[r2SCAN] Ba₂O₆SbTl (R3̄): calculated smallest direct gap = 0.881 eV
[PBEsol] AsAuCuK₄P (Cm), at p = 3 GPa: calculated smallest direct gap = 0.993 eV
[WC] CaSe (P6₃/mmc): calculated smallest direct gap = 2.305 eV [lab value: CaSe (phase not stated): smallest direct gap = 4.9 eV (2 K, at X)]
[GLLB-SC] InAl3PAs3 (Pmm2), -1.6% uniaxial strain along [001]: calculated smallest direct gap = 2.341 eV
[HSE06+D3] HInS (Pm), [001] axis strained uniaxially by -2%: calculated smallest direct gap = 2.755 eV, mh* (harmonic average over directions) = 2.585 m_e, E(ε) − E(0) = 1.724 meV/atom, uniaxial tensile stress (negative in compression) = -1.208 GPa
[HSE06+D3] C6FCl2N3O6 (C2), at 1.5 GPa: calculated smallest direct gap = 3.741 eV
[ωB97X] AtCl₂I (P1̄), at p = 1.5 GPa: calculated smallest direct gap = 5.314 eV
[vdW-DF2] Cd₅Se₆Sr (C2/m): calculated smallest direct gap = 0.784 eV
[LDA] In₂S₃ (R3̄c), [112̄0] axis strained uniaxially by +1%: calculated smallest direct gap = 0.434 eV [lab value: unstrained In2S3 (β, I41/amd): smallest direct gap = 2.03 eV (300 K, optical)]
[GAM] B1 ClTl, (110) plane strained biaxially by -2%: calculated smallest direct gap = 2.565 eV [lab value: unstrained ClTl (CsCl structure, Pm-3m): smallest direct gap = 3.41 eV (4.2 K, X6+ to X6-)]
[r2SCAN] BiO₂ (C2/c), +3% biaxial strain parallel to (100), zero out-of-plane strain: calculated smallest direct gap = 1.382 eV [lab value: unstrained BiO2 (monoclinic, C2/c): optical gap = 2.0 eV (powder, UV-Vis diffuse reflectance)]
[r2SCAN] S₆Se₂Sn₃Ti (C2), (100) plane strained biaxially by +0.8%: calculated smallest direct gap = 0.535 eV
[r2SCAN+D3(BJ)] C10H8BrAs3O2 (P21/m): calculated smallest direct gap = 1.859 eV
[r2SCAN+D3(BJ)] Se₂Si (Ibam) (remark: doubtful: it relaxed to a cell whose proportions differ from the given one's by over 8%): calculated smallest direct gap = 2.290 eV
[HSE06] fluorite-type SiO2 (Fm-3m): calculated smallest direct gap = 3.618 eV, relative energy E_rel (reference: Pa3̄ structure) = 805.0 meV/atom [lab value: SiO2 (P42/mnm): optical gap = 8.75 eV (single crystal, 290 K, optical absorption threshold)]
[r2SCAN] MgPb₃Se₄ (I4/mmm): calculated smallest direct gap = 0.690 eV
[PBEsol] AgCuS₃Sc₂Te (Cm): calculated smallest direct gap = 1.054 eV
[r2SCAN] As₃Be₄Cs (P4/mmm), [001] axis strained uniaxially by +3%: calculated smallest direct gap = 1.197 eV
[B3LYP] CI₄ (I4̄2m), +1.6% strain along the [110] axis, no transverse cell relaxation: calculated smallest direct gap = 2.398 eV
[QSGW] Cl (Cmce), at p = 6 GPa: calculated smallest direct gap = 6.098 eV
[HSE06] chalcopyrite CuInS₂, at p = 6 GPa: calculated smallest direct gap = 1.504 eV [lab value: CuInS2 (chalcopyrite, I-42d) at ambient pressure: band gap = 1.55 eV (direct)]
[r2SCAN+rVV10] C₂H₈N₆NiS₂ (P2₁/c), at p = 2 GPa: calculated smallest direct gap = 1.879 eV
[B3LYP] In₂SSe (P6̄m2), (0001) plane strained biaxially by -1%: calculated smallest direct gap = 1.801 eV
[HSE06+D3] SrPtCl6 (R-3m), on the lattice of SrPtBr6: calculated smallest direct gap = 3.480 eV
[HSE06] BaO₆Ta₂ (C2/m): calculated smallest direct gap = 5.681 eV, mh* (harmonic average over directions) = 1.280 m_e [lab value: BaO6Ta2 (tetragonal, P4/mbm): band gap = 3.8 eV]
[HSE06+D3(BJ)] PtS₆Se₂Zr₃ (P3m1): calculated smallest direct gap = 1.769 eV
[PBEsol] F₂Hf₂NbO₈V (Cm): calculated smallest direct gap = 3.154 eV
[HSE06@PBE] O₈Si₃Sn (C2), +4.5% biaxial strain parallel to (001), zero out-of-plane strain (remark: doubtful: the cells may differ in a second way, such as a distortion that only some of them made, so their differences needn't come from the stated change): calculated smallest direct gap = 5.534 eV
[TASK] AsBiRb₂Sn₂ (P3m1): calculated smallest direct gap = 0.457 eV
[r2SCAN] ferroelectric LiTaO3 (R3c), +2% uniaxial strain along [1-100], other dimensions held: calculated smallest direct gap = 4.219 eV [lab value: unstrained LiTaO3 (R3c): smallest direct gap = 4.9 eV (298 K)]
[GW (G0W0@r2SCAN)] Ag₂CdGeS₂Se₂ (Fmm2): calculated smallest direct gap = 1.124 eV
[HSE06] MgCd3Te4 (R3m): calculated smallest direct gap = 1.818 eV